Calculated properties

## Mg₄Zn₃O₇ (#166), R3̄m configuration, 29% heteroatomic pairs
PBEsol results
mass per unit volume: 5.053 g/cm3
average nearest-neighbor distance ⟨d_NN⟩: 2.110 Å
unit-cell parameter a: 3.000 Å
unit-cell edge length c: 51.27 Å

## stannic oxide (#154)
PBEsol results
mass per unit volume: 5.071 g/cm3
average nearest-neighbor distance ⟨d_NN⟩: 1.957 Å
unit-cell parameter a: 5.227 Å
unit-cell edge length c: 6.256 Å
average nearest-neighbor distance at the 4-coordinate Sn site: 1.963 Å
measured: SnO2 (cassiterite, P42/mnm): density 6.99 g/cm³ (gem-quality mineral)

## W2TeO9 (Cmmm)
PBEsol results
mass per unit volume: 5.948 g/cm3
average nearest-neighbor distance ⟨d_NN⟩: 1.903 Å
unit-cell parameter a: 7.395 Å
length of lattice vector b: 12.69 Å
unit-cell edge length c: 3.804 Å
average nearest-neighbor distance at the 6-coordinate Te site: 1.910 Å

## CuMnRh₂F₁₂ (#2)
PBE results
remark: not the ground state
mass per unit volume: 4.558 g/cm3
average nearest-neighbor distance ⟨d_NN⟩: 1.916 Å
unit-cell parameter a: 5.064 Å
length of lattice vector b: 5.378 Å
unit-cell edge length c: 8.771 Å
average nearest-neighbor distance at the 6-coordinate Mn site: 1.883 Å

## TiH2Br2 (Cmmm)
PBE+D3(BJ) results
mass per unit volume: 3.153 g/cm3
average nearest-neighbor distance ⟨d_NN⟩: 2.051 Å
unit-cell parameter a: 3.708 Å
length of lattice vector b: 16.09 Å
unit-cell edge length c: 3.703 Å
average nearest-neighbor distance at the 2-coordinate H site: 1.853 Å

## SrSn₃Te₄ (#221)
PBE results
mass per unit volume: 5.771 g/cm3
average nearest-neighbor distance ⟨d_NN⟩: 3.250 Å
unit-cell parameter a: 6.499 Å
average nearest-neighbor distance at the 6-coordinate Sr site: 3.250 Å

## ZrMoSe₂Te₂ (#6)
PBE+D3(BJ) results
mass per unit volume: 6.986 g/cm3
average nearest-neighbor distance ⟨d_NN⟩: 2.652 Å
unit-cell parameter a: 6.132 Å
length of lattice vector b: 3.538 Å
unit-cell edge length c: 13.27 Å
β (conventional cell): 97.68 deg

## Nb3WIr4Si4 (Pm)
PBEsol results
mass per unit volume: 12.85 g/cm3
average nearest-neighbor distance ⟨d_NN⟩: 2.465 Å
unit-cell parameter a: 6.357 Å
length of lattice vector b: 3.777 Å
unit-cell edge length c: 7.231 Å
β (conventional cell): 90.17 deg

## Mo₂CoNiSi₈ (#10)
PBE results
mass per unit volume: 5.120 g/cm3
average nearest-neighbor distance ⟨d_NN⟩: 2.334 Å
unit-cell parameter a: 6.377 Å
length of lattice vector b: 3.688 Å
unit-cell edge length c: 7.667 Å
β (conventional cell): 106.1 deg

## TaSbO₅ (#10)
PBE results
mass per unit volume: 6.417 g/cm3
average nearest-neighbor distance ⟨d_NN⟩: 1.950 Å
unit-cell parameter a: 6.827 Å
length of lattice vector b: 3.868 Å
unit-cell edge length c: 7.812 Å
β (conventional cell): 106.2 deg

## ZnSn₃O₄ (#99)
rev-vdW-DF2 results
mass per unit volume: 5.697 g/cm3
average nearest-neighbor distance ⟨d_NN⟩: 2.157 Å
unit-cell parameter a: 3.869 Å
unit-cell edge length c: 9.452 Å
average nearest-neighbor distance at the 4-coordinate Zn site: 2.007 Å

## LaNbO4 (P-4m2)
PBE results
mass per unit volume: 6.383 g/cm3
average nearest-neighbor distance ⟨d_NN⟩: 2.158 Å
unit-cell parameter a: 3.638 Å
unit-cell edge length c: 5.814 Å
average nearest-neighbor distance at the 4-coordinate La site: 2.291 Å
measured: LaNbO4 (monoclinic, C2/c): density 5.906 g/cm³ (powder, X-ray density, XRD unit cell)

## cubic spinel cadmium indate, (001)-plane biaxial strain: -1.5%
PBEsol results
mass per unit volume: 7.045 g/cm3
average nearest-neighbor distance ⟨d_NN⟩: 2.171 Å
minimum distance from Cd to its nearest neighbors: 2.187 Å
maximum first-shell Cd–neighbour separation r_max: 2.187 Å
ε_⊥ (normal to the (001) plane): 2.033 %
measured: unstrained CdIn2O4 (spinel, Fd-3m): density 6.92 g/cm³ (powder)

## Mg₃Sc (#194)
r²SCAN results
mass per unit volume: 1.907 g/cm3
average nearest-neighbor distance ⟨d_NN⟩: 2.937 Å
unit-cell parameter a: 5.102 Å
unit-cell edge length c: 9.104 Å
average nearest-neighbor distance at the 11-coordinate Sc site: 3.159 Å

## ZrTi₂GeO₈ (#2)
PBE results
mass per unit volume: 4.855 g/cm3
average nearest-neighbor distance ⟨d_NN⟩: 1.952 Å
unit-cell parameter a: 4.677 Å
length of lattice vector b: 5.553 Å
unit-cell edge length c: 5.568 Å
average nearest-neighbor distance at the 6-coordinate Ge site: 1.941 Å

## YAs₃O₈ (#8)
PBEsol results
mass per unit volume: 5.573 g/cm3
average nearest-neighbor distance ⟨d_NN⟩: 1.874 Å
unit-cell parameter a: 13.56 Å
length of lattice vector b: 3.730 Å
unit-cell edge length c: 5.208 Å
β (conventional cell): 91.99 deg

## CuBiSbCl (#156)
PBE+D3(BJ) results
mass per unit volume: 6.067 g/cm3
average nearest-neighbor distance ⟨d_NN⟩: 2.561 Å
unit-cell parameter a: 4.022 Å
unit-cell edge length c: 8.396 Å
mean first-shell distance at the Sb site: 2.540 Å

## CsW₂O₆ (#227), (001)-plane biaxial strain: -1%
PBE results
mass per unit volume: 7.047 g/cm3
average nearest-neighbor distance ⟨d_NN⟩: 2.086 Å
minimum distance from Cs to its nearest neighbors: 3.253 Å
maximum first-shell Cs–neighbour separation r_max: 3.311 Å
ε_⊥ (normal to the (001) plane): 0.701 %

## GeSn5N8 (F-43m), -3% uniaxial strain along [001]
r²SCAN results
mass per unit volume: 7.369 g/cm3
average nearest-neighbor distance ⟨d_NN⟩: 2.042 Å
minimum distance from Ge to its nearest neighbors: 1.960 Å
maximum first-shell Ge–neighbour separation r_max: 1.960 Å
mean ε_trans: 0.986 %

## In₂AlNAs₂ (#156)
PBE results
mass per unit volume: 5.110 g/cm3
average nearest-neighbor distance ⟨d_NN⟩: 2.349 Å
unit-cell parameter a: 3.985 Å
unit-cell edge length c: 9.934 Å
average nearest-neighbor distance at the 4-coordinate N site: 2.322 Å

## molybdenum (#229)
r²SCAN results
mass per unit volume: 10.15 g/cm3
average nearest-neighbor distance ⟨d_NN⟩: 2.732 Å
unit-cell parameter a: 3.155 Å
average nearest-neighbor distance at the 8-coordinate Mo site: 2.732 Å
measured: density 10.22 g/cm³ (bcc, 293 K), a = 3.147 Å (diffraction)

## GeWO₅ (#107)
PBEsol results
mass per unit volume: 4.934 g/cm3
average nearest-neighbor distance ⟨d_NN⟩: 1.808 Å
unit-cell parameter a: 5.064 Å
unit-cell edge length c: 8.830 Å
average nearest-neighbor distance at the 5-coordinate Ge site: 1.813 Å

## Ca₃LaTa₃O₁₂ (#160)
PBEsol results
mass per unit volume: 6.908 g/cm3
average nearest-neighbor distance ⟨d_NN⟩: 2.029 Å
unit-cell parameter a: 5.561 Å
unit-cell edge length c: 26.76 Å
average nearest-neighbor distance at the 12-coordinate Ca site: 2.776 Å

## ordered In₀.₂₅Ga₀.₇₅As (#215), (001)-plane biaxial strain: +2.4%
PBEsol results
mass per unit volume: 5.271 g/cm3
average nearest-neighbor distance ⟨d_NN⟩: 2.502 Å
minimum distance from As to its nearest neighbors: 2.485 Å
maximum first-shell As–neighbour separation r_max: 2.612 Å
ε_⊥ (normal to the (001) plane): -2.311 %